Computed values

According to DFT (r2SCAN), MgNb2O6 (space group P-31m) has a mean atomic volume of 12 Å³ per atom. Experiment gives MgNb2O6 (Pbcn) a volume of 11.31 Å³/atom (diffraction). According to r2SCAN+rVV10, SnSr2F6 (space group P-1) has a mean atomic volume of 16 Å³ per atom. According to DFT-PBE, CsRhPbSn3 (space group Fmm2) has a mean atomic volume of 33 Å³ per atom. At the DFT (r2SCAN) level, CmCrGe3 (space group P63/mmc) shows a mean atomic volume of 19 Å³ per atom. At the r2SCAN+rVV10 level, Sb2Se2S (space group R-3m) shows a mean atomic volume of 26 Å³ per atom. At the r2SCAN+rVV10 level, Na5IO6 (space group C2/m) shows a mean atomic volume of 12 Å³ per atom. At the DFT (r2SCAN) level, Ru2SrC2 (space group Fddd) shows a mean atomic volume of 14 Å³ per atom. At the r2SCAN+rVV10 level, InTeI (space group P21/c) shows a mean atomic volume of 39 Å³ per atom. As measured, it has a volume of 38.96 Å³/atom (diffraction). At the DFT-PBE level, IrCa3 (space group Pm-3m) shows a mean atomic volume of 26 Å³ per atom. At the DFT (r2SCAN) level, Cu4Zn2Sc2S7 (space group P3m1) shows a mean atomic volume of 18 Å³ per atom. At the DFT (r2SCAN) level, ReSiB2P3 (space group P63mc) shows a mean atomic volume of 14 Å³ per atom. According to DFT-PBE, Pd5Ba (space group P6/mmm) has a mean atomic volume of 20 Å³ per atom. According to r2SCAN+rVV10, InNaSe2 (space group R-3m) has a mean atomic volume of 24 Å³ per atom. When it is measured, the volume is 23.79 Å³/atom (diffraction). According to DFT (r2SCAN), Ir2BaSiP (space group I4mm) has a mean atomic volume of 21 Å³ per atom. According to DFT (r2SCAN), Hg4Nb2Ta8C5 (space group P-3m1) has a mean atomic volume of 16 Å³ per atom. According to DFT (r2SCAN), BaPbO3 (space group Pnma) has a mean atomic volume of 16 Å³ per atom. In the lab, BaPbO3 (C2/m) shows a volume of 15.47 Å³/atom (diffraction). At the DFT (r2SCAN) level, rhombohedral LaOF shows a mean atomic volume of 16 Å³ per atom. When it is measured, the volume is 15.96 Å³/atom (diffraction). According to DFT (r2SCAN), Pb3Pd5Cs (space group P4/mmm) has a mean atomic volume of 24 Å³ per atom. At the DFT (r2SCAN) level, Sc2OsIr (space group Fm-3m) shows a mean atomic volume of 16 Å³ per atom. According to DFT-PBE, PbYBa (space group Pnma) has a mean atomic volume of 38 Å³ per atom. According to DFT (r2SCAN), MoNa2O4 (space group C2/c) has a mean atomic volume of 14 Å³ per atom. As measured, MoNa2O4 (Fd-3m) has a volume of 13.50 Å³/atom (298 K, diffraction). According to r2SCAN+rVV10, InBa2SbTe5 (space group Cmc21) has a mean atomic volume of 36 Å³ per atom. As measured, InBa2SbTe5 (Pnma) has a volume of 35.34 Å³/atom (153 K, diffraction). According to DFT (LDA), ordered Na0.2Li0.8 (space group R-3m) has a mean atomic volume of 22 Å³ per atom. According to r2SCAN+rVV10, Hg2GeO4 (space group C2/c) has a mean atomic volume of 15 Å³ per atom. As measured, Hg2GeO4 (Fddd) has a volume of 14.35 Å³/atom (diffraction). At the DFT (r2SCAN) level, Ti2LaKO6 (space group Cmcm) shows a mean atomic volume of 13 Å³ per atom. At the optB86b-vdW level, Li3OCl (space group Pm-3m) shows a mean atomic volume of 12 Å³ per atom. At the r2SCAN+rVV10 level, MnBr2 (space group P-3m1) shows a mean atomic volume of 26 Å³ per atom. At the DFT-PBE level, YRe4Si2 (space group Cmmm) shows a mean atomic volume of 17 Å³ per atom. At the DFT (r2SCAN) level, ordered AlAs0.75P0.25 (space group P3m1) shows a mean atomic volume of 22 Å³ per atom. According to r2SCAN+rVV10, YbRb2I2Cl2 (space group I4/mmm) has a mean atomic volume of 37 Å³ per atom. According to DFT (r2SCAN), BiPbRbF6 (space group Cmcm) has a mean atomic volume of 18 Å³ per atom. According to rev-vdW-DF2, PbI2 (space group Pmmn) has a mean atomic volume of 43 Å³ per atom. As measured, PbI2 (R-3m) has a volume of 41.84 Å³/atom (diffraction).